[DFT-PBE] Hg3SeTe2 (Imm2, No. 44): formation energy = -0.2 eV per atom
[DFT-PBE] TaWS2Se2 (P-6m2, No. 187) (remark: doubtful: it includes the strain energy of another functional's geometry): formation energy = -0.8 eV per atom
[DFT-PBEsol] NbZrN2 (R-3m, No. 166): formation energy = -1.6 eV per atom
[DFT-PBE] Ge3Pb3C2 (R3m): formation energy = 0.6 eV per atom
[DFT-PBEsol] Li4CoF7 (F-43m): formation energy = -2.5 eV per atom
[DFT-PBE] ScAu2 (I4/mmm): formation energy = -0.8 eV per atom; vs measured: formation enthalpy -250.2 kJ/mol (high-temperature direct synthesis calorimetry)
[rev-vdW-DF2] PbMgO2 (P4mm): formation energy = -1.8 eV per atom
[PET-OMat-S (machine-learned potential)] GaAuSi (F-43m, No. 216): formation energy = 0.1 eV per atom